DFT results

Calculations on NiV9O15 (space group P-1) with r2SCAN+U (remark: the magnetic order is undecided) yield a magnetic moment per atom of 0.60 μB/atom.
Calculations on orthorhombic La4Ni3Ge (space group Amm2) with r²SCAN yield a magnetic moment per atom of 0.00 μB/atom.
With r²SCAN, we obtain for hexagonal Ca6FeSb2 (space group P-62m) (remark: the magnetic order is undecided) a magnetic moment per atom of 0.35 μB/atom.
Calculations on rhombohedral Ca3CoRhO6 (space group R-3c) with r²SCAN (remark: the magnetic order is undecided) yield a magnetic moment per atom of 0.36 μB/atom. As measured, it has a saturation moment per atom of 0.3636 μB (in a saturating field, field-induced saturation magnetisation).